First-principles data

| crystal | symmetry | system | functional | remark | result | measured |
|---|---|---|---|---|---|---|
| Al2Zn2Cs | I4/mmm | - | PET-OMat-S (machine-learned potential) | - | volume 26 Å³ per atom | - |
| SiGe | Pmma | P = 3 GPa | SevenNet-l3i5 (machine-learned potential) | without LO-TO splitting | top optical phonon 476 cm⁻¹ | Si0.5Ge0.5 (diamond-type random alloy, Fd-3m): highest zone-centre phonon 490 cm⁻¹ (film, 300 K, Raman scattering) |
| PbGeO2 | Pnma | lattice fixed to that of CdGeO2 | rev-vdW-DF2 | - | mean distance to the nearest neighbour 1.922 Å; mean distance from the Pb site to its 5 nearest neighbours 2.464 Å | - |
| GeHf2O6 | C222 | at 2 GPa | DFT-PBE | - | calculated smallest direct gap 4.654 eV | - |
| ScGe2SbSe5 | P3m1 | - | hybrid DFT (HSE06) | - | calculated band gap 1.0 eV | - |
| delta-MoN | P63mc | +0.75% biaxial strain in the (0001) plane | DFT-PBE | - | strain normal to the (0001) plane -0.421 % | - |
| ThB12 | Fm-3m | P = 2.5 GPa | DFT (r2SCAN) | - | lattice constant a 7.572 Å; density 5.535 g/cm³; mean distance to the nearest neighbour 1.824 Å; shortest distance from B to its first shell of neighbours 1.742 Å; longest distance from B to its first shell of neighbours 1.806 Å; change in volume -1.042 % | ThB12 (UB12 type, Fm-3m): a = 7.612 Å (powder, prepared at 65 kbar, X-ray diffraction) |
| anti-CdCl2-type Cs2O | R-3m | -2.25% biaxial strain in the (0001) plane | PET-MAD-S 1.6 (machine-learned potential) | doubtful: it relaxed to a cell whose proportions differ from the given one's by over 8% | lowest optical phonon at the zone centre (negative if imaginary) 51.68 cm⁻¹ | - |
| β-SnTe | - | - | DFT-PBEsol | - | volume 31 Å³ per atom | volume 31.11 Å³/atom (diffraction) |
| SnCuO2 | P4/nmm | - | hybrid DFT (HSE06) | - | calculated band gap 0.0 eV | - |
| SbAsSeTe2 | - | freestanding sheet | DFT-PBEsol | - | electron affinity 4.2 eV | - |
| TcN | P63/mmc | - | TPSS | - | density of states within about 0.2 eV of the Fermi level 0.653 states/eV per atom; mean Fermi velocity 5.376 10⁵ m/s | - |
| SnGeO2 | P4/nmm | +0.75% biaxial strain parallel to (001) | rev-vdW-DF2 | - | strain normal to the (001) plane -0.430 % | - |
| MnSi | P213 | lattice fixed to that of MnGe | DFT-PBE | - | net moment 0.9 μB per atom | unstrained MnSi (P213): saturation moment per atom 0.2 μB (magnetization measurement) |
| Li2AgCl3 | C2/m | - | SevenNet-0+D3(BJ) (machine-learned potential) | without LO-TO splitting | top optical phonon 310 cm⁻¹ | - |
| MnTh2N3 | C2/m | - | DFT-PBEsol | - | net moment 0.0 μB per atom | - |
| AgLaOS | P3m1 | - | PET-OMat-S (machine-learned potential) | - | lowest optical phonon at the zone centre (negative if imaginary) 15.27 cm⁻¹ | - |
| Sc3BePS4 | P-43m | - | DFT-PBE | - | calculated band gap 1.3 eV | - |
| CaZn2NSb | Pmmm | - | PET-OMAD-S (machine-learned potential) | - | bulk modulus 74 GPa | - |
| Ge3C | C2/m | -2% biaxial strain parallel to (010) | DFT-PBE | - | density of states within about 0.2 eV of the Fermi level 0.074 states/eV per atom; energy relative to the unstrained cell 9.041 meV/atom; mean in-plane stress, positive in tension -4.201 GPa | - |
| SnPb6S7 | R-3 | - | PET-OMAD-S (machine-learned potential) | - | bulk modulus 53 GPa | - |
| FeS | P-62c | - | r²SCAN+rVV10 | - | density of states within about 0.4 eV of the Fermi level 0.647 states/eV per atom; spin polarisation near the Fermi level -16.18 %; largest spin moment on one atom 2.007 μB | FeS (hexagonal): ordered moment 4 μB (for Fe, neutron diffraction) |
| ZrHfO4 | I41/a | - | DFT-PBEsol | - | volume 11 Å³ per atom | - |
| 1T-HfSe2 | - | +3% biaxial strain parallel to (0001) | DFT (LDA) | - | lowest optical phonon at the zone centre (negative if imaginary) 96.46 cm⁻¹ | - |
| Zn3Cd2O5 | R3m | -1.5% biaxial strain parallel to (10-10) | DFT-PBE | - | calculated band gap 0.0 eV | Cd0.4Zn0.6O (alloy, wurtzite, P63mc): optical gap 2.95 eV (direct, electrodeposited polycrystalline film, optical transmission) |
| Ni6HfGe3Si3 | P-6m2 | -2.25% biaxial strain parallel to (0001) | DFT-PBEsol | - | strain normal to the (0001) plane 1.332 % | - |
| SiC | P3m1 | - | GW (G₀W₀@PBE) | - | calculated band gap 2.6 eV | SiC (α, P63mc): band gap 3.02 eV (indirect) |
| Au3Sr2Sb3O8 | R32 | - | DFT-PBE | - | lattice constant a 8.900 Å; lattice constant c 11.03 Å; density 8.294 g/cm³; mean distance to the nearest neighbour 2.258 Å | - |
| Zn2CdMgO4 | P3m1 | under uniaxial strain of +2% in the [11-20] direction | PET-OMAD-S (machine-learned potential) | - | energy relative to the unstrained cell 1.412 meV/atom; uniaxial stress, positive in tension 1.772 GPa | - |
| WTeO6 | R-3 | - | DFT-PBE | - | energy of formation -1.3 eV per atom | - |
| CoMn | Pm-3m | - | DFT-PBEsol | - | net moment 2.0 μB per atom | - |
| BiInAu4 | R3 | - | PET-OMat-S (machine-learned potential) | - | volume 21 Å³ per atom | - |